r2SCAN run on trigonal CoO₆PdSr in P3̄1m, [0001] axis strained uniaxially by +2% finished: largest spin moment on one atom = 1.134 μB, uniaxial stress, positive in tension = 1.290 GPa
vdW-DF-cx run on alpha-O in C2/m, at 3 GPa finished: largest spin moment on one atom = 0.808 μB
PBEsol run on orthorhombic BFe in Pnma, ++−− spin pattern finished: largest spin moment on one atom = 1.011 μB, energy relative to the parallel start = 99.07 meV per Fe atom, density of states within about 0.4 eV of the Fermi level = 1.111 states/eV per atom [measured: BFe (Pnma): ordered moment 1.1 μB (for Fe, 4 K, magnetisation)]
HSE06 run on monoclinic CsSe₂V in C2/c, FM spin arrangement (remark: doubtful: a missing or small moment may come from starting with too little spin, or none) finished: largest spin moment on one atom = 0.002 μB
optPBE-vdW run on orthorhombic O₄PV in Cmcm, ++−− spin pattern finished: largest spin moment on one atom = 1.846 μB, energy relative to the parallel start = -16.75 meV per V atom [measured: O4PV (Cmcm): ordered moment 0.8 μB (for V, 2 K, neutron powder diffraction)]
HSE06 run on Sc3VO6 in R3 finished: largest spin moment on one atom = 1.841 μB
HSE06 run on CsMnCl3 in Pm-3m, -3% biaxial strain in the (001) plane finished: largest spin moment on one atom = 4.504 μB
B1WC run on rhombohedral BaCoO₈Se₂ in R3̄, 120° spin spiral finished: largest spin moment on one atom = 2.685 μB, energy relative to the parallel start = 1.784 meV per Co atom
r2SCAN run on rhombohedral Br₆CsOs in R3̄m, at 4 GPa finished: largest spin moment on one atom = 2.011 μB
HSE06 run on rhombohedral MnSb₄Se₈ in R3̄m finished: largest spin moment on one atom = 4.308 μB
TM run on cubic Br₆Rb₂U in Fm3̄m finished: largest spin moment on one atom = 2.112 μB
r2SCAN0 run on monoclinic CuF₄Ge in C2/c finished: largest spin moment on one atom = 0.850 μB